Calculated properties

Task: estimate the PBE0 result for SeS2 [C2] (+1% biaxial strain in the (010) plane).
Answer: calculated smallest direct gap 2.940 eV

Q: What does DFT (PBEsol) give for BaNiS2 [P4/nmm, no. 129] (uniaxially strained by +1% along [110])?
A: The volume is 20.7 Å³ per atom.
In experiments on unstrained BaNiS2 (P4/nmm), the volume is 21.82 Å³/atom (diffraction).

Q: What does PBEsol+D3(BJ) give for a sheet of NaGaSSe?
A: The calculated band gap is 0.00 eV.

Q: What does PBE0@PBE give for BiSeCl [Pnma] (on the lattice of BiSCl)?
A: The calculated band gap is 2.41 eV.

Q: What does revPBE give for TaNbCN [P3m1]?
A: The formation energy is -0.41 eV per atom.

Task: estimate the WC result for zirconium monosilicide [F-43m, no. 216] (P = 12 GPa).
Answer: mean Fermi velocity 2.639 10⁵ m/s

Task: estimate the SevenNet-l3i5 (machine-learned potential) result for Pt5NiGe2Si2 [Cm, no. 8].
Answer: volume 15.4 Å³ per atom

Task: estimate the PET-OMat-S+D3(BJ) (machine-learned potential) result for LiYNCl [R3m, no. 160] (remark: without LO-TO splitting).
Answer: highest zone-center phonon frequency 452 cm⁻¹

Q: What does DFT (PBEsol) give for YSc2InN4 [I-4m2] (-1% uniaxial strain along [110])?
A: The lowest optical phonon at the zone centre (negative if imaginary) is 141.5 cm⁻¹.

Q: What does PET-OMAD-S (machine-learned potential) give for HgInGaTe4 [I-4] (+2.25% biaxial strain in the (001) plane)?
A: The energy relative to the unstrained cell is 2.637 meV/atom and the mean in-plane stress, positive in tension is 0.539 GPa.

Q: What does DFT-LDA give for Mn2ZrTiO6 [R3, no. 146] (remark: doubtful: it includes the strain energy of another functional's geometry)?
A: The formation energy is -2.88 eV per atom.

Task: estimate the TPSS result for Al5PAs4 [Cm] (remark: doubtful).
Answer: mean electron effective mass 0.31 electron masses

Q: What does DFT (PBE) give for Au3In2 [P-3m1] (+2% biaxial strain in the (0001) plane, other dimensions held) (remark: doubtful)?
A: The energy relative to the unstrained cell is 9.154 meV/atom.

Q: What does DFT (PBEsol) give for ScAlO3 [I4/mcm] (at 16 GPa)?
A: The calculated band gap is 2.67 eV.

Task: estimate the DFT-LDA result for Mo2Cr2CN3 [P-6m2] (P-6m2 order with 20% unlike pairs) (remark: doubtful: it includes the strain energy of another functional's geometry).
Answer: energy relative to the P3m1 order -0.230 meV/atom

Task: estimate the DFT (PBEsol) result for Zr3Sn3N8 [R-3m, no. 166].
Answer: calculated smallest direct gap 1.757 eV

Q: What does DFT (PBEsol) give for Ta2O5 [Pmmn] (+1.5% uniaxial strain along [010])?
A: The mean electron effective mass is 0.42 electron masses.

Task: estimate the r2SCAN+rVV10 result for CoAuIn2 [Cmmm] (remark: doubtful).
Answer: net magnetic moment 0.38 μB per atom

Task: estimate the r2SCAN+rVV10 result for NbMoSe3S [P3m1, no. 156] ((0001) biaxial strain, ε∥ = +3%, ε⊥ = 0) (remark: doubtful: it includes the strain energy of another functional's geometry).
Answer: energy relative to the unstrained cell 0.841 meV/atom

Task: estimate the MACE-MPA-0 (machine-learned potential) result for CaCo6Ge3Si3 [P-6m2] (at 3 GPa).
Answer: volume 12.7 Å³ per atom

Q: What does PET-OMAD-S (machine-learned potential) give for Cd3Zn3SSe5 [P3m1, no. 156]?
A: The elastic constant C44 is 16.94 GPa, the Poisson's ratio (Hill average) is 0.345, the longitudinal speed of sound in a polycrystal is 3.935 km/s, the transverse speed of sound in a polycrystal is 1.916 km/s and the elastic Debye temperature is 220.2 K.

Q: What does MEAM (force field) give for hcp palladium (+2.25% shear deformation between [1-100] and [0001])?
A: The lowest optical phonon at the zone centre (negative if imaginary) is 85.22 cm⁻¹.

Q: What does PBE+D3(BJ) give for Ga4Te3Se [P3m1, no. 156] (biaxially strained by +1.5% in the (0001) plane)?
A: The calculated band gap is 0.20 eV.

Q: What does PBE0@PBE give for MgSnS2 [P4/nmm]?
A: The calculated band gap is 1.58 eV.